Computed values

With DD-RSH-CAM, we obtain for HgMoO4 (space group C2/c) (-2.4% equibiaxial strain in (100)) a calculated band gap of 4.36 eV. With PBEsol, we obtain for 2H-CuInO2 a calculated band gap of 0.34 eV. With HSE06, we obtain for MgMo2Rh3 (space group P4/mmm) a calculated band gap of 0.00 eV. Calculations on As2In4PSb (space group Pmm2) with HISS+SOC yield a calculated band gap of 0.45 eV. Calculations on GeN2Na2 (space group I4/mmm) (+1.5% equibiaxial strain in (100)) with GLLB-SC yield a calculated band gap of 2.01 eV. With DD-RSH-CAM, we obtain for GeO4Zr (space group I41/a) (-0.8% equibiaxial strain in (100)) a calculated band gap of 7.26 eV. With rev-vdW-DF2, we obtain for Ge3HfN2Zr4 (space group Fmmm) a calculated band gap of 0.00 eV. Calculations on BCa3O3P (space group P63/mmc) with HSE06 yield a calculated band gap of 3.30 eV. Calculations on Cd3Mg2S5 (space group R-3m) with SCAN0 yield a calculated band gap of 3.05 eV. With WC, we obtain for Pd2Cl5F3 (space group Cm) (remark: doubtful: the gap is so narrow that the bands may be crossed or inverted) a calculated band gap of 0.13 eV. With r2SCAN, we obtain for BrCl5K3Lu (space group P1) a calculated band gap of 5.61 eV. Calculations on AgInMnTe3 (space group P1) (+1.5% equibiaxial strain in (100)) with r2SCAN+rVV10 yield a calculated band gap of 0.79 eV. Experimentally, unstrained GaSb (zincblende, F-43m) has a band gap of 0.7 eV (300 K). With HSE12s, we obtain for GaSb (space group R-3m) (under uniaxial strain of +2% in the [0001] direction) a calculated band gap of 0.36 eV. Calculations on Br4I2InMgTl (space group C2) (at the lattice parameters of TlCdInI2Br4) with LDA yield a calculated band gap of 1.81 eV. Calculations on Al3AsSb2 (space group P3m1) with HSE06 yield a calculated band gap of 1.10 eV. When unstrained Ge2Hf (Cmcm) is measured, the band gap is 0 eV (a metal, no gap). With r2SCAN, we obtain for Ge2Hf (space group P6222) (at the lattice parameters of TaGe2) a calculated band gap of 0.00 eV. In experiments on unstrained MgSiAs2 (I-42d), the band gap is 1.83 eV. Calculations on chalcopyrite MgSiAs2 (space group I-42d) (-2% biaxial strain in the (110) plane) with LDA yield a calculated band gap of 0.88 eV. Calculations on F6NbV (space group I4/mmm) with HISS (remark: doubtful) yield a calculated band gap of 3.37 eV. Calculations on Pb3SeSnTe3 (space group P4/mmm) with HSEsol (remark: doubtful: the gap is so narrow that the bands may be crossed or inverted) yield a calculated band gap of 0.02 eV. With PBEsol, we obtain for Al2CS (space group I-42d) a calculated band gap of 1.56 eV. With rVV10, we obtain for Cu2AlGaCl8 (space group C2) a calculated band gap of 2.06 eV. Experiment gives MgSe (F-43m) a band gap of 4.0 eV (zincblende). With HSE06, we obtain for zinc-blende MgSe (space group F-43m) a calculated band gap of 3.65 eV. With LDA, we obtain for I2KO6Rb (space group Pm) a calculated band gap of 1.05 eV. Calculations on AsNiY (space group P63/mmc) with LDA yield a calculated band gap of 0.00 eV.